In the lab, Sr2In2O5 (Ima2) shows a volume of 15.46 Å³/atom (diffraction).
Task: estimate the PBE result for brownmillerite-type Sr2In2O5.
Answer: volume 16.4 Å³/atom